DFT results

AuCuSn8 (space group C222), [100] axis strained uniaxially by -1% / DFT-PBEsol / calculated Eg: 0.00 eV
CaCdO2 (space group P4/mmm), (001) plane strained biaxially by +3.6%, remaining dimensions unchanged / DFT (LDA) / calculated Eg: 0.17 eV; vs experiment: unstrained Cd0.5Ca0.5O (alloy, Fm-3m): optical gap 2.83 eV
MnSe (manganese monoselenide) (space group P63/mmc) / DFT-PBE (remark: not the ground state) / magnetic moment: 2.13 μB per atom
K2NiF4-type dibarium stannate, (110) plane strained biaxially by +3%, remaining dimensions unchanged / DFT-PBEsol / average nearest-neighbor distance: 2.279 angstrom / shortest Sn–neighbor distance in the first coordination shell: 2.093 angstrom / longest Sn bond length in the first coordination shell: 2.108 angstrom
Ge4Se3Te (space group Pm) / DFT (LDA) / hole eff. mass (directional harmonic avg.): 0.363 m0
CsCl-type HfOs / DFT-PBE (remark: without LO-TO splitting) / maximum zone-center phonon frequency (no LO-TO splitting): 150 cm⁻¹
Ta2NbCN2 (space group Ima2) / AM05 (remark: doubtful: it includes the strain energy of another functional's geometry) / relative energy vs. Amm2 ordering: -5.521 meV/atom
Ga5AlSb6 (space group R3) / WC (remark: doubtful: the gap is so narrow that the bands may be crossed or inverted) / calculated minimum direct band gap: 0.093 eV
Ag2ZnSiSe4 (space group P1) / MACE-MPA-0+D3(BJ) (machine-learned potential) / cell volume per atom: 23.2 Å3/atom
3R-MoSSe (space group R3m) / PBE0@PBE / calculated minimum direct band gap: 2.878 eV
SiGe (space group Pmm2) / GFN1-xTB (tight binding) / wavenumber of the lowest-lying optical phonon at the Brillouin zone centre (negative if imaginary): 76.12 cm⁻¹
Sc2InGaO6 (space group P-3m1), +3% uniaxial strain along [11-20] / DFT-PBE / effective mass of electrons: 0.29 m0
WMoN (space group R3m), on the lattice of TaMoN / DFT (LDA) / calculated Eg: 0.00 eV
HgZnS2 (space group R3m), at the lattice parameters of CdZnS2 / DFT-PBEsol / GH: 21.88 GPa / Young's modulus (Voigt–Reuss–Hill average): 59.52 GPa / elastic stiffness constant C11: 100.4 GPa / elastic stiffness constant C12: 51.95 GPa / elastic stiffness constant C13: 53.21 GPa
In2Sb2S3Te3 (space group Cm) / PET-OMat-S+D3(BJ) (machine-learned potential) / GH: 15.14 GPa / Young's modulus (Voigt–Reuss–Hill average): 39.79 GPa
Sc2YN3 (space group I4/mmm) / PET-OMat-S (machine-learned potential) / cell volume per atom: 12.7 Å3/atom